Simulation summary

GGA-PBE gives the (011) surface plane of LaAg2 in Imma a surface energy per unit area of 0.7 J/m^2. r2SCAN meta-GGA gives Ba3Cu2As2F2 in R-3m a magnetization M of 0.0 μ_B/atom. r2SCAN meta-GGA predicts that the (011) surface of Mg5Cu3Sb5 in Imm2 has a surface energy per unit area of 0.8 J/m^2. VASP (r2SCAN) predicts that +0.315%-strained Si with [As] = 1.3 × 10¹⁴ cm⁻³ (remark: the next with an even envelope) has a separation from the next energy level of 5.12 meV. r2SCAN+D4 gives PtTe2 in P-3m1 a volume per atom of 25 Å3/atom. In the lab, it shows a volume of 24.43 Å³/atom (diffraction). VASP (HSE06 on PBE+U geometries) predicts that Sr in a 10 nm thick Ga25In11N36 layer has an energy level above the valence-band maximum (VBM) of 0.8286 eV, an activation energy for electron capture of 0.402 eV, a log₁₀ τ_SRH of -5.00 s and a η_int at 1000 A/cm² of 52.6 %. GGA-PBE gives TiSb2 in I4/mcm a volume per atom of 22 Å3/atom. In experiments on TiSb2 (I4/mcm), the volume is 21.51 Å³/atom (293 K, diffraction). r2SCAN meta-GGA gives Gd4RuP3 in Pm-3m a theoretical band gap E_g of 0.0 eV. GGA-PBE predicts that ZrTiAs in P4/nmm has a magnetization M of 0.0 μ_B/atom. r2SCAN+rVV10 predicts that TlHfSe2 in R-3m has a density ρ of 8.64 g cm⁻³, a decomposition energy (negative if stable) of 35 meV atom⁻¹, an atomization energy per atom of 4.74 eV/atom and a DOS(E_F) of 0.51 per eV per atom. r2SCAN meta-GGA predicts that the (100) surface plane of G-phase MnAl12 has a WF of 4.0 eV. r2SCAN+rVV10 predicts that BiInGeO6 in P312 has a magnetization M of 0.0 μ_B/atom. r2SCAN meta-GGA gives Sc2SnC in P63/mmc a density ρ of 5.02 g cm⁻³, a decomposition energy (negative if stable) of -39 meV atom⁻¹, an atomization energy per atom of 5.50 eV/atom and a DOS(E_F) of 0.43 per eV per atom. HSE06 defect energies in mass-action equilibrium predicts that Mg-doped CuGaO2 (10^19.7 cm⁻³) grown at 650 °C with an anion share of 0.55 and a Cu share of 1 (remark: an upper limit) has a log10 of the compensating charge concentration in cm⁻³ of 12. HSE06 with charge correction, with the valence edge from PBE+U shifted to HSE06 gives Ba in a 4 nm thick Ga23In13N36 layer an energy level above the valence-band maximum (VBM) of 1.032 eV. r2SCAN meta-GGA predicts that Ba2YAsO6 in Fm-3m has a magnetization M of 0.0 μ_B/atom. r2SCAN meta-GGA gives Ca4RhAu15Pb4 in R3m (remark: the magnetic order is undecided) a magnetization M of 0.0 μ_B/atom. r2SCAN meta-GGA predicts that Cu3SnS4 in P-43m has a density ρ of 4.73 g cm⁻³, an atomization energy per atom of 3.78 eV/atom and a DOS(E_F) of 0.501 per eV per atom. Experiment gives Cu3SnS4 (kuramite, I-42m) a density of 4.56 g/cm³. r2SCAN meta-GGA predicts that VMo3As in P4/nmm has a density ρ of 8.90 g cm⁻³, an atomization energy per atom of 5.05 eV/atom and a DOS(E_F) of 0.51 per eV per atom. r2SCAN+rVV10 predicts that the (001) surface plane of ThCr2Si2-type BaRh2As2 has a WF of 1.7 eV. r2SCAN+U predicts that BiCo3O6 in P1 has a maximum on-site magnetic moment of 2.91 Bohr magnetons, a saturation magnetic polarisation J_s of 0.42 T and a ferromagnetic stabilization energy relative to the lowest competing magnetic order of -42 meV per magnetic atom. r2SCAN+rVV10 gives ThTe in P-6m2 a density ρ of 9.47 g cm⁻³, a decomposition energy (negative if stable) of 30 meV atom⁻¹, an atomization energy per atom of 5.68 eV/atom and a DOS(E_F) of 0.31 per eV per atom. In the lab, ThTe (CsCl type, Pm-3m) shows a density of 10.65 g/cm³ (X-ray density). r2SCAN meta-GGA gives Tl2ThF6 in P-62m a volume per atom of 17 Å3/atom. r2SCAN meta-GGA gives LiInF4 in Pbcn a formation energy from the elements of -3.0 eV/atom. HSE06+D3 gives GaS in R3m a magnetization M of 0.0 μ_B/atom. HSE06 hybrid DFT predicts that SrMgOsO6 in P-31c has a theoretical band gap E_g of 2.4 eV. VASP (PBE+U) gives the 2% compressively strained NiO/NiO/Ag(100) heterostructure a work function W of 3.58 eV, an ordering energy E_ord of 49.0 meV and a work of separation W_sep of 0.392 J/m^2. r2SCAN meta-GGA predicts that ScBeAlC2 in P3m1 has an elastic shear modulus of 158 GPa and an elastic modulus of 369 GPa. r2SCAN+rVV10 gives CsHf2N3 in P-3m1 a theoretical band gap E_g of 1.4 eV. VASP (PBE) gives magnesium in aluminum at 300°C an activation barrier for impurity exchange with a neighbouring vacancy of 0.429 eV, a solute relaxation volume Ω_rel of 5.06 Å^3, a hopping attempt frequency of 5.24 THz and a log10 impurity diffusivity [cm^2/s] of -12.27. GGA-PBEsol predicts that the NiSi2–Si junction (type B, P fraction 1/3 in atomic layer 0, doping density N = 3 × 10²⁰ cm⁻³) has a work of separation W_sep of 2.57 J/m^2 and a depth of the Fermi level E_F inside the slab's energy bands of 0.00 eV. Our DFT code (PBEsol) gives SiO2: α-quartz with 1 C, 1 Na and 1 O added, in charge state +1, structure 41f513 an energy difference ΔE with respect to the starting configuration of -0.20 eV.